At the HSE level, a Se atom occupying a Sb lattice site (next to 1 Al and 3 Ga) in GaAl2AsSb2 [P3m1] (site fraction 1/8) (remark: doubtful) shows a net spin moment of the cell of 0.000 μB and a largest spin moment on one atom of 0.000 μB. At the RPBE level, SrAl4 [I4/mmm] shows a density of states within about 0.4 eV of the Fermi level of 0.286 states/eV per atom. At the GGA-PBE level, the (100) surface of Ba2TiMnSb4 [I-4m2] (4.4 Å film) shows a density of states within about 0.2 eV of the Fermi level of 0.507 states/eV per atom, a spin polarisation near the Fermi level of -13.62 % and a largest spin moment on one atom of 3.556 μB. At the GGA-PBE level, a S atom occupying an O lattice site in a sheet of H3OCl (site fraction 1/4) shows a mean distance from the doped site to its 3 nearest neighbours of 1.426 Å. At the PET-MAD-S 1.6+D3(BJ) (machine-learned potential) level, BaSr3F8 [Pm-3m] shows a shear modulus (Hill average) of 34.80 GPa, a Young's modulus (Hill average) of 89.66 GPa, a highest zone-centre vibration of the computed cell of 357.8 cm⁻¹, an energy of mixing from BaF2 and SrF2 in the Fm-3m structure of 14.37 meV/atom, a Poisson's ratio (Hill average) of 0.288 and a longitudinal speed of sound in a polycrystal of 5.090 km/s. At the optB88-vdW level, a neutral vacancy on the Hf sublattice in HfSnO4 [P2_1/m] (24 atoms per supercell, pure elements as reference) (remark: doubtful: it includes the strain energy of another functional's geometry) shows a formation energy of 16.90 eV. At the PET-MAD-S 1.6+D3(BJ) (machine-learned potential) level, a 2D slab of HfPtS2Se2 [Pm] (layer count 2) shows a cleavage energy of 0.39 J/m2. According to SevenNet-0 (machine-learned potential), Al4SbAs3 [P-43m] has a shear modulus (Hill average) of 26.17 GPa, a Young's modulus (Hill average) of 68.64 GPa, a highest zone-centre vibration of the computed cell of 335.0 cm⁻¹ and an energy of mixing from AlAs and AlSb in the F-43m structure of 14.16 meV/atom. At the DFT-LDA level, Na4Zn2SnGeO8 [P-1] shows a volume of 10.6 Å³/atom. According to GGA-PBE, the (11-20) surface of KBiS2 [R-3m] (8.3 Å film) has a surface energy of 0.27 J/m2. According to PBEsol+D3, a neutral In-on-Sb antisite (next to 4 In) in In3Ga2As3Sb2 [Cm] (calculated in a cell of 30 atoms) has a computed gap between filled and empty levels of 0.000 eV. At the GGA-PBEsol level, a Cu atom occupying a Zn lattice site in CdZnO2 [P3m1] (site fraction 1/9) shows a lattice constant a of 3.375 Å, a lattice constant c of 5.591 Å, a mean distance from the doped site to its 4 nearest neighbours of 1.998 Å and a change in volume per atom of -0.096 %. According to r²SCAN, Hf3TaNb2N6 [P3m1] has a lattice constant a of 3.049 Å and a lattice constant c of 16.54 Å. According to r²SCAN, the (11-20) face of CoSe (cobalt(II) selenide) [P6_3/mmc] (3.5 Å thick) (remark: doubtful: it includes the strain energy of another functional's geometry) has a surface energy of 0.08 J/m2. According to GGA-PBE, Hf2CoCu [P4/mmm] has a density of states within about 0.4 eV of the Fermi level of 0.872 states/eV per atom. At the PET-OMAD-S (machine-learned potential) level, InGa4As3Sb2 [Cm] shows a bulk modulus of 54 GPa. At the DFT-LDA level, Li6Cl4IBr [Cmmm] shows a transverse speed of sound in a polycrystal of 2.804 km/s and an elastic Debye temperature of 352.6 K. According to GGA-PBEsol, the (100) face of ZrO2 (zirconia) [Pca2_1] (5.3 Å thick) has an ionization energy of 7.37 eV. According to GGA-PBE, cubic aluminum arsenide has a formation energy of -0.49 eV/atom. When AlAs (F-43m) is measured, the formation enthalpy is -29 kcal/mol. At the GGA-PBEsol level, a neutral H interstitial defect in HfTiN2 [P4/mmm] (32 atoms per supercell, pure elements as reference) (remark: doubtful: it includes the strain energy of another functional's geometry) shows a formation energy of 1.58 eV. According to vdW-DF-C09, a Bi atom occupying a S lattice site (site 2 of 2) in Mo2S2SeTe [P3m1] (site fraction 1/8) (remark: doubtful: it includes the strain energy of another functional's geometry) has a substitution energy of 2.51 eV. According to GGA-PBEsol, the (110) surface of HfTi2N2O [I4mm] (4.3 Å film) has a mean distance to the nearest neighbour of 2.097 Å, a distance between the film's outermost nuclei of 2.473 Å and a shortest distance between two atoms of 2.045 Å. At the GGA-PBE level, the β-silicon nitride (0001) surface (5.8 Å thick) shows a computed smallest direct gap of 2.349 eV. Measurements on bulk Si3N4 (cubic spinel, Fd-3m) find a band gap of 4.8 eV (powder, soft X-ray absorption and emission spectroscopy). According to r²SCAN+rVV10, BiSb5Se2Te7 [Cm] (remark: doubtful: it includes the strain energy of another functional's geometry) has a formation energy of -0.18 eV/atom. According to revTPSS, a 2D slab of Sn2SSe [Pmc2_1] (layer count 3) (remark: doubtful) has an electron affinity of 3.42 eV. At the vdW-DF-cx level, the (100) surface of Ga2AlAs2Sb [I-4m2] (4.2 Å film) shows an ionization energy of 4.89 eV. At the r²SCAN level, wurtzite magnesium selenide [P6_3mc] shows a lattice constant a of 4.216 Å, a lattice constant c of 6.805 Å, a density of 3.274 g/cm³, a mean distance to the nearest neighbour of 2.570 Å and a shortest distance between two atoms of 2.570 Å. In the lab, it shows a = 4.145, c = 6.723 Å (hexagonal). In the lab, MgSe (phase not stated) shows a density of 4.268 g/cm³. According to GGA-PBE, the (11-20) surface of ScGaO3 [R-3] (7.8 Å film) has a computed smallest direct gap of 3.035 eV. According to RPBE, the CoCu (10-10) surface [P-3m1] (6.5 Å thick) has a work function of 4.42 eV. According to GGA-PBEsol, Ti substituting for Sn (site 2 of 2) in ZrSn3O8 [Immm] (1 in 6) has a computed widest gap near the Fermi level of 1.925 eV and a computed gap between filled and empty levels of 1.925 eV. At the WC level, a neutral N interstitial defect in W2B (ditungsten boride) [I4/mcm] (biaxially strained by -2% in the (001) plane, supercell of 24 atoms, boron-rich) (remark: doubtful: it includes the strain energy of another functional's geometry) shows a formation energy of 1.75 eV. According to PBE+D3, jadeite (NaAlSi2O6) [C2/c] (remark: doubtful: it includes the strain energy of another functional's geometry) has a formation energy of -2.87 eV/atom. In experiments on it, the formation enthalpy is -719.87 kcal/mol (jadeite, 298 K).